DFT results

- ScGe in Cmcm, no. 63: DFT-HSE06 volume 19.0 Å^3/atom
- 1T-HfSe<sub>2</sub>, -2.4% strain applied along the [11-20] axis: r2SCAN+D3(BJ) volume 24.7 Å^3/atom
- ordered GeS<sub>1.5</sub>Se<sub>0.5</sub> in Pm, no. 6, under biaxial strain of -1% in the (100) plane: DFT (LDA) volume 19.2 Å^3/atom
- Y<sub>2</sub>InN in C2/m, no. 12: DFT-HSE06 volume 21.1 Å^3/atom
- InAl3P2SbAs in Amm2, at 4.5 GPa: HISS+SOC volume 22.8 Å^3/atom
- CdZnAlIn3O8 in R3m: DFT (LDA) volume 12.2 Å^3/atom
- Be<sub>2</sub>PbS<sub>3</sub> in P-3m1, no. 164: SCAN+rVV10 volume 16.2 Å^3/atom
- LiAgPtSn in F-43m, no. 216: PET-OMAD-S (machine-learned potential) volume 16.3 Å^3/atom
- TaIrPtZn in I-4m2, no. 119: r2SCAN+rVV10 volume 14.8 Å^3/atom
- Ti<sub>3</sub>AlCo<sub>4</sub> in Im-3m, no. 229: DFT-PBEsol volume 12.3 Å^3/atom
- Cd<sub>2</sub>Hg<sub>3</sub>STe<sub>4</sub> in Cm, no. 8, -2.4% strain applied along the [010] axis: DFT-r2SCAN volume 33.0 Å^3/atom
- ZrSc<sub>7</sub>As<sub>4</sub> in I-42m, no. 121: DFT-PBEsol volume 19.3 Å^3/atom
- Mg<sub>2</sub>ZnO<sub>3</sub> in P4<sub>2</sub>/mmc, no. 131: PET-MAD-S 1.6 (machine-learned potential) volume 14.4 Å^3/atom
- KOsF<sub>6</sub> in R-3, no. 148: MS0 volume 14.9 Å^3/atom [observed: volume = 15.14 Å³/atom (diffraction)]
- Mn5Al2 in R-3m: SevenNet-0 (machine-learned potential) volume 11.9 Å^3/atom
- Ca2HfZrO6 in C2/m: DFT-r2SCAN volume 12.5 Å^3/atom